DFT results

formula & space group & system & theory & result & experiment \\
\hline
InGa2AlP4 & R3m & neutral Al interstitial, 32-atom cell, from the pure elements & PET-OMat-S (machine-learned potential) & E_f 2.5 eV & - \\
ordered In0.5Ga0.5N (11-20) & R3m & film thickness 10.1 Å & DFT (PBEsol) & computed band gap 0.7 eV & In0.5Ga0.5N (alloy, wurtzite, P63mc): band gap 1.75 eV (film, 295 K, optical absorption) \\
MgZn3O4 & Cm & (010) surface, 6.5 Å film & RPBE & computed band gap 2.1 eV & Mg0.25Zn0.75O (alloy, wurtzite, P63mc): band gap 3.8 eV (film, 300 K, optical absorption) \\
CdPbTe2 & R3m & - & PBE0@PBE & computed band gap 1.3 eV & - \\